Calculated properties

[DFT (PBEsol)] Cs2PdTe2 [Immm, #71]: effective mass of electrons = 0.61 mₑ
[HSE06 hybrid DFT] Sr5CaAg4Zn2 [C2/m], at 4 GPa: density of states within about 0.4 eV of the Fermi energy = 0.643 states/eV per atom
[DFT (PBEsol)] Fr2AsOCl4F [I4mm, #107]: formation energy = -1.47 eV/atom
[vdW-DF-cx] Ca2MgO3 [Immm, #71], P = 4.5 GPa: atomic volume = 12.0 Å³ per atom
[SCAN+rVV10] tellurium dioxide [P42/mbc, #135]: formation energy = -1.13 eV/atom; vs experiment: TeO2 (P41212): formation enthalpy = -1.115 eV per atom
[r2SCAN meta-GGA] Pb3S2Br2 [C2/m]: mean separation ⟨d⟩ between bromine and its 4 closest neighbors = 3.204 Å
[r2SCAN meta-GGA] Sr2CdSe2F2 [P-4m2, #115], using the Ba2CdSe2F2 cell parameters (remark: without LO-TO splitting): top zone-centre optical mode = 267 cm-1
[r2SCAN meta-GGA] Nb3C2P [P63/mmc, #194]: atomic volume = 12.8 Å³ per atom
[r2SCAN meta-GGA] MgCdCuInSe4 [Cm, #8]: mass density = 5.027 g/cm3, mean nearest-neighbor separation = 2.513 Å, lattice parameter along the a axis = 15.49 Å, lattice parameter b = 4.199 Å, length of lattice vector c = 7.240 Å, β (conventional cell) = 117.7 °
[BLYP+U] YRu2P2 [I4/mmm, #139]: density of states within about 0.2 eV of the Fermi energy = 0.414 states/eV per atom
[r2SCAN meta-GGA] lutetium orthovanadate [Cmcm, #63]: mass density = 5.614 g/cm3, mean nearest-neighbor separation = 1.785 Å, lattice parameter along the a axis = 5.764 Å, lattice parameter b = 8.594 Å, length of lattice vector c = 6.925 Å, average distance from the Lu site to its 6 nearest neighbors = 2.225 Å; vs experiment: LuVO4 (zircon type, I41/amd): density = 6.23 g/cm³
[r2SCAN meta-GGA] MnFeIn2 [Fm-3m, #225]: formation energy = 0.19 eV/atom
[DFT (PBEsol)] LuTiAl6 [P-6m2, #187]: atomic volume = 16.7 Å³ per atom
[DFT-LDA] monoclinic silver carbonate, P = 12 GPa: atomic volume = 10.3 Å³ per atom; vs experiment: Ag2CO3 (P21/m) at ambient pressure: volume = 12.57 Å³/atom (diffraction)
[HSEsol] Ti2MoSi2 [C2/m, #12], using the Ti2MoAl2 cell parameters: density of states within about 0.2 eV of the Fermi energy = 0.738 states/eV per atom
[DFT-LDA] HgZn4Se4Te [Imm2, #44]: calculated smallest direct gap = 0.423 eV
[HSE12] BaCuGe3 [I4mm, #107]: density of states within about 0.2 eV of the Fermi energy = 0.153 states/eV per atom
[HSE06 hybrid DFT] Sn5Ge4Si [Imm2, #44], P = 6 GPa (remark: doubtful): calculated bandgap energy = 0.22 eV
[r2SCAN meta-GGA] rubidium hexafluorohafnate [P-3m1, #164]: calculated bandgap energy = 8.18 eV
[r2SCAN meta-GGA] Hf2NbRh6Zn3 [Immm, #71], under uniaxial strain of -0.75% in the [010] direction: frequency of the lowest Γ-point optical mode (negative values denote imaginary frequencies) = 77.69 cm-1
[PET-OMat-S (machine-learned potential)] Sc2TiNbO7 [Cm, #8]: atomic volume = 13.9 Å³ per atom
[r2SCAN meta-GGA] Co2HfSi2 [I4/mmm, #139], ε_biax = +1% in the (110) plane: lattice parameter along the a axis = 3.707 Å, length of lattice vector c = 9.650 Å, mass density = 8.831 g/cm3, mean nearest-neighbor separation = 2.354 Å, shortest center-to-vertex distance in the Hf coordination polyhedron = 2.854 Å, longest Hf bond length in the first coordination shell = 3.042 Å
[MACE-MPA-0 (machine-learned potential)] Ti2Mo2C3 [C2/m, #12], using the Ti2Cr2C3 cell parameters (remark: without LO-TO splitting): top zone-centre optical mode = 1012 cm-1
[DFT-LDA] YMn2Si2 [Fmmm, #69]: density of states within about 0.4 eV of the Fermi energy = 0.691 states/eV per atom, DOS spin polarization near EF = -3.09 %, largest on-site spin moment = 1.802 Bohr magnetons; vs experiment: YMn2Si2 (phase not stated): ordered moment = 1.8 μB (for Mn, 80 K, approximate, common to the compound series, neutron diffraction)